DFT results

trigonal BaCo$_{2}$F$_{6}$ (space group P$\bar{3}$1m, No. 162) (uniaxial [11$\bar{2}$0] strain of +2.4%, laterally clamped) was studied in PBEsol+U, where its net moment equals 0.7 μB per atom.

Within AM05, tetragonal V$_{2}$Co$_{3}$ (space group I4/mmm, No. 139) (P = 16 GPa) is found to have a net moment of 0.4 μB per atom.

tetragonal iron diantimonide (FeSb$_{2}$) (space group I4/mcm, No. 140) was studied in PBEsol, where its net moment equals 0.7 μB per atom.

D019 Fe3Sn (space group P63/mmc) (+1.2% biaxial strain in the (0001) plane) was studied in HSE06, where its net moment equals 2.2 μB per atom. In experiments on unstrained Fe3Sn (P63/mmc), the saturation moment per atom is 1.7 μB (single crystal, 2 K, SQUID magnetometry).

rhombohedral CaMnF$_{6}$ (space group R$\bar{3}$, No. 148) (biaxially strained by +1.5% in the (0001) plane, cell otherwise fixed) was studied in HSE06, where its net moment equals 0.4 μB per atom.

tetragonal FeIn$_{3}$ (space group P4$_{2}$/mnm, No. 136) (in the RuIn$_{3}$ lattice) was studied in LDA, where its net moment equals 0.4 μB per atom.

1T-vanadium(IV) selenide (space group P$\bar{3}$m1, No. 164) (+1% strain applied along the [0001] axis) was studied in HSE06+D3(BJ), where its net moment equals 0.3 μB per atom.

Within r2SCAN+rVV10, tetragonal RhNi$_{2}$Co$_{3}$ (space group P4/mmm, No. 123) is found to have a net moment of 1.4 μB per atom.

L12-ordered Ni$_{3}$Co was studied in r2SCAN+rVV10 (remark: doubtful: the cells may be in different spin or electronic states, so their differences needn't come from the stated change), where its net moment equals 1.0 μB per atom. Measurements on Ni3Co (alloy, Fm-3m) find a saturation moment per atom of 0.9625 μB (magnetic induction).

Within LDA, orthorhombic NiPd$_{3}$Co$_{4}$ (space group C222, No. 21) is found to have a net moment of 1.1 μB per atom.

Within PBEsol+U, rhombohedral MgLu$_{2}$IrO$_{6}$ (space group R$\bar{3}$, No. 148) (in the MgLu$_{2}$CoO$_{6}$ lattice) is found to have a net moment of 0.1 μB per atom.

tetragonal Ag$_{2}$CoSnS$_{4}$ (space group I$\bar{4}$2m, No. 121) (biaxially strained by +1.6% in the (100) plane, cell otherwise fixed) was studied in HSE06, where its net moment equals 0.0 μB per atom.

Within r2SCAN, rhombohedral Hf$_{2}$CrMn$_{3}$ (space group R$\bar{3}$m, No. 166) (+0.75% strain applied along the [1$\bar{1}$00] axis) (remark: doubtful) is found to have a net moment of 0.6 μB per atom.

rhombohedral ordered MnS$_{0.25}$Te$_{0.75}$ (space group R3m, No. 160) (in the Zn$_{4}$STe$_{3}$ lattice) was studied in HSE06, where its net moment equals 2.5 μB per atom.

Within HSE06, tetragonal MgFeGa (space group I4mm, No. 107) (remark: not the ground state) is found to have a net moment of 0.8 μB per atom.

Within r2SCAN+rVV10, tetragonal BaMnGe (space group P4/nmm, No. 129) (-1% (100) biaxial strain) is found to have a net moment of 1.3 μB per atom.

Within HSE06, hexagonal W$_{2}$Ti$_{3}$C$_{5}$ (space group P$\bar{6}$m2, No. 187) is found to have a net moment of 0.1 μB per atom.

Within HSEsol, rhombohedral vanadium trioxide is found to have a net moment of 0.8 μB per atom.

monoclinic NiCu$_{3}$ (space group C2/m, No. 12) was studied in r2SCAN, where its net moment equals 0.1 μB per atom.

rhombohedral FrOsF$_{6}$ (space group R$\bar{3}$m, No. 166) (biaxially strained by +2% in the (10$\bar{1}$0) plane, cell otherwise fixed) was studied in HSE06, where its net moment equals 0.4 μB per atom.

Within HSE06, FeAl (space group Pm-3m) is found to have a net moment of 1.2 μB per atom.

Within WC, hexagonal PrPt$_{5}$ (space group P6/mmm, No. 191) is found to have a net moment of 0.3 μB per atom.

rhombohedral ScMnFe$_{3}$Co (space group R3m, No. 160) was studied in r2SCAN, where its net moment equals 2.0 μB per atom.

Within r2SCAN, tetragonal Co$_{2}$Pt$_{3}$Cu (space group P4/mmm, No. 123) is found to have a net moment of 0.9 μB per atom.